Computed values

We ran HSE06 on a tin atom occupying an indium lattice site (Sn_In) in AgInS2 (space group R3m, #160) (25% Sn doping) and found that its calculated E_LUMO − E_HOMO is 0.000 eV. When a palladium atom occupying a cobalt lattice site (Pd_Co) (8-fold site) in MnCo3Ga4 (space group P4/mmm, #123) (1/12 substitution) is calculated with r²SCAN (remark: doubtful: it relaxed to a cell whose proportions differ from the given one's by over 8%), the density of states N(E) averaged over approximately E_F ± 0.4 eV is 0.393 states/eV per atom, the spin polarization near E_F is -8.67 %, the total spin magnetic moment of the cell is 8.693 Bohr magnetons and the highest spin moment of any atom is 3.320 Bohr magnetons. When Br substituting for O in IrO2 (space group Pa-3) (12.5% Br) is calculated with r²SCAN, the a is 5.077 Å, the ⟨d⟩ from the doped site to its 3 NNs is 2.271 Å and the relative variation of the volume per atom is 12.24 %. We ran HISS+SOC on Pb4SnS5(100) (space group I4/m, #87) (13.9 Å slab) and found that its calculated E_gap is 0.42 eV. Experimentally, bulk Pb0.8Sn0.2S (alloy, Pnma) has a band gap of 1.22 eV (295 K, diffuse reflectance). When Cl substituting for S in Nb2W2STe7 (space group P3m1) (1 in 4) is calculated with r2SCAN+rVV10, the a is 3.563 Å, the cell length c is 27.73 Å, the ⟨d⟩ from the doped site to its 3 NNs is 2.601 Å and the relative variation of the volume per atom is 0.228 %. When a cobalt atom occupying an iron lattice site (Co_Fe) in Zr5FeSb3 (space group P6_3/mcm, #193) (1/4 substitution) is calculated with HSE06 (remark: doubtful), the total spin magnetic moment of the cell is 7.936 Bohr magnetons. We ran r²SCAN on MoZn3(0001) (space group P6_3/mmc, #194) (15.5 Å slab) and found that its surface formation energy is 1.85 J/m². When neutral antisite tantalum on the aluminum sublattice (Ta_Al) in TaZnAl2 (space group P4/mmm, #123) (supercell size: 32 atoms, reference: pure elements) is calculated with BEEF-vdW, the E_f is 0.32 eV. When an osmium atom occupying an iron lattice site (Os_Fe) (next to 12 Fe and 2 Si) in Fe2Si (space group P4/mmm, #123) (1/16 substitution) is calculated with PBEsol, the a is 2.696 Å, the cell length c is 8.626 Å, the ⟨d⟩ from the doped site to its 14 NNs is 2.614 Å and the relative variation of the volume per atom is 0.141 %. We ran HSE06 on Zr3Fe2Cu(110) (space group P4/mmm, #123) (6.6 Å slab) and found that its density of states N(E) averaged over approximately E_F ± 0.2 eV is 0.533 states/eV per atom. When MgZn2S3(100) (space group Cmc2_1, #36) (11.6 Å slab) is calculated with HSE06, the valence band maximum below the vacuum level is 7.18 eV. We ran HSE06 on Sc2Mn3Zn4 (space group Fmmm) and found that its calculated E_gap is 0.00 eV.